{"compound": "ZnSiAs2", "space_group": "R3m", "system": "-2% biaxial strain in the (11-20) plane", "method": "HSE06 hybrid DFT", "atomic volume [Å3/atom]": 21.5}
{"compound": "Ti4WCo3", "space_group": "P4/mmm", "method": "r²SCAN+rVV10", "atomic volume [Å3/atom]": 13.6}
{"compound": "Cu2IrAg", "space_group": "P4/mmm", "method": "PET-OMAD-S (machine-learned potential)", "atomic volume [Å3/atom]": 13.3}
{"compound": "Sr3PbS4", "space_group": "Pm-3m", "method": "r2SCAN meta-GGA", "atomic volume [Å3/atom]": 27.4}
{"compound": "Ti2Os3P2", "space_group": "R3m", "method": "r²SCAN-L", "atomic volume [Å3/atom]": 14.7}
{"compound": "BaCa2Zn", "space_group": "P4/mmm", "method": "DFT (PBEsol)", "atomic volume [Å3/atom]": 35.2}
{"compound": "Nb2SnS6", "space_group": "P-3m1", "method": "r²SCAN+rVV10", "atomic volume [Å3/atom]": 20.7}
{"compound": "V5Cr3", "space_group": "R32", "method": "SevenNet-0 (machine-learned potential)", "atomic volume [Å3/atom]": 12.7}
{"compound": "KCaBiI6", "space_group": "P312", "method": "MACE-MPA-0 (machine-learned potential)", "atomic volume [Å3/atom]": 49.2}
{"compound": "CsNaLiTaS4", "space_group": "I-4", "method": "DFT (PBEsol)", "atomic volume [Å3/atom]": 26.9}
{"compound": "Sr2Li2HfSe5", "space_group": "C2/m", "system": "-0.5% biaxial strain in the (001) plane", "method": "PET-OMAD-S (machine-learned potential)", "atomic volume [Å3/atom]": 23.5}
{"compound": "Co4In3Ge", "space_group": "Pmmm", "method": "PET-OMat-S (machine-learned potential)", "atomic volume [Å3/atom]": 14.7}
{"compound": "Cu2InMnSe4", "space_group": "I-42m", "method": "r2SCAN meta-GGA", "atomic volume [Å3/atom]": 23.4}
{"compound": "fcc Cu", "experiment": "volume 11.81 Å³/atom (diffraction)", "method": "DFT (PBEsol)", "atomic volume [Å3/atom]": 11.4}
{"compound": "BaMgAu2In2", "space_group": "P-3m1", "method": "HSEsol", "atomic volume [Å3/atom]": 25.3}
{"compound": "Y6C2NO3", "space_group": "C2/m", "system": "at 6 GPa", "method": "r2SCAN meta-GGA", "atomic volume [Å3/atom]": 14.4}
{"compound": "Na6OTe2", "space_group": "Fm-3m", "method": "SevenNet-l3i5 (machine-learned potential)", "atomic volume [Å3/atom]": 25.4}
{"compound": "NiPdZn10", "space_group": "C2/m", "method": "HISS", "atomic volume [Å3/atom]": 13.8}
{"compound": "PrOF", "space_group": "P4/nmm", "method": "HSE06 hybrid DFT", "atomic volume [Å3/atom]": 13.3}
{"compound": "MoSn3S6Se2", "space_group": "C2/m", "method": "r2SCAN meta-GGA", "atomic volume [Å3/atom]": 24.1}
{"compound": "Mg4HfSiO8", "space_group": "F-43m", "method": "WC", "atomic volume [Å3/atom]": 10.6}
{"compound": "cassiterite (SnO2)", "system": "(100) biaxial strain, ε = +1%", "experiment": "unstrained SnO2 (P42/mnm): volume 11.92 Å³/atom (diffraction)", "method": "TM", "atomic volume [Å3/atom]": 12.4}
{"compound": "SiGe", "space_group": "C2/m", "method": "r2SCAN meta-GGA", "atomic volume [Å3/atom]": 21.3}
{"compound": "Ni6InSn", "space_group": "P-6m2", "method": "r²SCAN+SOC", "atomic volume [Å3/atom]": 12.6}